DFT results

cubic BaZrO3, (001) in-plane biaxial strain of +3% / HSE06 / theoretical E_gap: 4.3 eV; vs lab value: unstrained BaZrO3 (perovskite, Pm-3m): band gap = 5.0 eV (powder, optical spectroscopy)
tetragonal Cs2LiSbCl6 (No. 123), P4/mmm atomic arrangement with 67% mixed pairs / HSE06@PBE / theoretical E_gap: 1.8 eV
orthorhombic CsCdClI2 (No. 47), (010) in-plane biaxial strain of +0.5% / PBE / theoretical E_gap: 1.7 eV
trigonal In4Te2SeS (No. 156) / PBE+D3(BJ) (remark: doubtful: the gap is so narrow that the bands may be crossed or inverted) / theoretical E_gap: 0.1 eV
trigonal CoPdCu (No. 164) / WC / theoretical E_gap: 0.0 eV
GaTe, 2D slab, in-plane uniaxial ε = +3%, ⊥ shortest lattice translation, other dimensions kept constant / HSE06 / theoretical E_gap: 2.1 eV
trigonal In2AlP3 (No. 156) / HSE06 / theoretical E_gap: 1.8 eV
rock-salt SrSe (Fm-3m) / HSE06+D3(BJ) / theoretical E_gap: 3.1 eV; vs lab value: band gap = 3.81 eV (NaCl type, single crystal, 2 K, indirect, X conduction band to Gamma valence band)
monoclinic InGaPAs (No. 5), I212121 ordering / PBE+D3 / theoretical E_gap: 0.2 eV
NbTaGe2 (Pmm2) / PW91 / theoretical E_gap: 0.0 eV
monoclinic Hf3NiSi4 (No. 6) / revPBE / theoretical E_gap: 0.0 eV
orthorhombic Ag2CdSiSe4 (No. 39) / HSE06@PBE / theoretical E_gap: 1.4 eV